First-principles data

Within revPBE+D3(BJ), a two-dimensional (2D) nanosheet of Bi5SbSeTe8 (biaxial in-plane strain ε = -2%) is found to have a theoretical energy band gap of 0.94 eV.
A two-dimensional (2D) nanosheet of GST124 was studied in DFT-PBE (remark: doubtful), where its CBM depth below vacuum equals 4.82 eV.
Within PET-MAD-S 1.6 (machine-learned potential), SrHfBr2 (P-3m1) is found to have a minimum optical phonon frequency ω_min at the Γ point (imaginary modes negative) of 50.16 cm⁻¹.
β-triniobium octabromide ((0001) in-plane biaxial strain of +2%) was studied in HSEsol, where its theoretical energy band gap equals 0.18 eV. In experiments on unstrained Nb3Br8 (layer-dimerized low-temperature phase, R-3m), the optical gap is 0.37 eV (single crystal, FTIR transmission spectroscopy).
Within DFT-PBE, a sheet of ZrS2 (+1.5% uniaxial strain along a shortest lattice vector) is found to have a theoretical energy band gap of 1.20 eV.
Mn6SiSnC2 (P4/mmm) was studied in LDA (VWN), where its D(E) averaged from about 0.2 eV below to about 0.2 eV above E_F equals 0.732 states/eV per atom, its spin polarisation in the vicinity of the Fermi level equals -34.51 % and its maximum local spin moment equals 0.902 Bohr magnetons.
cadmium metastannate (R32) was studied in DFT-PBEsol, where its formation energy per atom equals -1.48 eV/atom.
Within DFT-PBEsol, rutile tungsten dioxide ((001) in-plane biaxial strain of +1.5%) is found to have a theoretical energy band gap of 0.00 eV.
Ga3AlP4 (Amm2) (at 6 GPa) was studied in DFT-PBEsol, where its hole effective mass (harmonic mean over directions) equals 0.253 m_e.
Within DFT-PBEsol, HfWTi2Si4 (Pm) (uniaxial [010] strain of -1%) is found to have a volume per atom of 14.8 Å3/atom.
InAlPAs (P3m1) (+4.5% uniaxial strain along [11-20], other dimensions held) was studied in PET-MAD-S 1.6 (machine-learned potential), where its strain-induced change in total energy equals 16.77 meV per atom and its uniaxial stress (+ tensile, − compressive) equals 4.789 GPa.
Within revTPSS, Mn2AgZn (P4/mmm) (remark: not the ground state) is found to have a D(E) averaged from about 0.2 eV below to about 0.2 eV above E_F of 0.853 states/eV per atom, a ⟨v_F⟩ of 3.610 10⁵ m/s, a spin polarisation in the vicinity of the Fermi level of -63.04 % and a maximum local spin moment of 3.517 Bohr magnetons.
Within PBE+U, Ag2Mn9O19 (C2/m) is found to have a formation energy per atom of -1.54 eV/atom.
tin (P6_3/mmc) was studied in TPSS, where its theoretical energy band gap equals 0.00 eV. As measured, Sn (Fd-3m) has a band gap of 0 eV (at an unstated temperature).
perovskite yttrium chromite ((001) in-plane biaxial strain of -1%) was studied in DFT-PBE (remark: not the ground state), where its volume per atom equals 11.0 Å3/atom.
Within PW91, a two-dimensional (2D) nanosheet of Ti2Se3S (biaxial in-plane strain ε = +3%) is found to have a theoretical E_g^dir of 0.789 eV.
Pb3ZrHf2O9 (P-3m1) was studied in MACE-MPA-0 (machine-learned potential) (remark: without LO-TO splitting), where its highest optical phonon frequency at Γ equals 800 cm⁻¹.
Within DFT-PBEsol, NaAs2 (Fd-3m) (remark: doubtful) is found to have a D(E) averaged from about 0.2 eV below to about 0.2 eV above E_F of 0.276 states/eV per atom.
Within SCAN, HfNbGe4 (F222) ((001) in-plane biaxial strain of +3%) is found to have a D(E) averaged from about 0.2 eV below to about 0.2 eV above E_F of 0.319 states/eV per atom.
Within DFT-PBEsol, CuCoNi2Al4 (Pmmm) is found to have a volume per atom of 11.9 Å3/atom.
TaMo3S8 (Imm2) was studied in rev-vdW-DF2, where its volume per atom equals 18.1 Å3/atom.
Ba2CuO2Te (P4/mmm) (uniaxial [001] strain of +0.5%) was studied in DFT-PBE, where its volume per atom equals 23.0 Å3/atom.
Within DFT-r2SCAN, Cd2SeTe (R3m) is found to have a crystal density of 5.596 g/cc, an average distance from each atom to its closest neighbor of 2.705 Å, a unit cell dimension a of 4.490 Å, a lattice constant c of 22.00 Å and a d_min(Cd–any atom) of 2.655 Å.
W2IrPt (Pmm2) (uniaxial [010] strain of +3%) was studied in DFT-PBEsol, where its D(E) averaged from about 0.2 eV below to about 0.2 eV above E_F equals 0.503 states/eV per atom, its ⟨v_F⟩ equals 5.323 10⁵ m/s, its strain-induced change in total energy equals 22.86 meV per atom and its uniaxial stress (+ tensile, − compressive) equals 16.26 GPa.
Within DFT-PBE, BaPbTiSnO6 (F-43m) (uniaxial [001] strain of +2.4%) is found to have a volume per atom of 13.7 Å3/atom.
CdZnO2 (R-3m) was studied in AM05, where its structural energy difference relative to the P4/mmm form equals -73.36 meV per atom.
zirconium orthosilicate (Cmmm) (in the GeSiO4 lattice) was studied in GW (G₀W₀@PBE), where its theoretical E_g^dir equals 3.340 eV.
MgCu2SiSe4 (Pmn21) was studied in DFT (LDA), where its hole effective mass (harmonic mean over directions) equals 0.330 m_e.
SnGeSi6 (P-42m) was studied in DFT-PBE, where its minimum optical phonon frequency ω_min at the Γ point (imaginary modes negative) equals 83.86 cm⁻¹.
silver nickelate (Cmcm) was studied in DFT-PBE, where its crystal density equals 7.062 g/cc, its average distance from each atom to its closest neighbor equals 1.986 Å, its unit cell dimension a equals 2.976 Å, its lattice parameter b equals 5.076 Å, its lattice constant c equals 12.36 Å and its average distance from the Ni site to its 6 nearest neighbors equals 1.963 Å.
Within DFT-PBE, La2ScTaO7 (Cmmm) is found to have a theoretical energy band gap of 2.70 eV.
Within MACE-MPA-0 (machine-learned potential), Ba3TaTi2O9 (P4/mmm) is found to have a minimum optical phonon frequency ω_min at the Γ point (imaginary modes negative) of -70.33 cm⁻¹.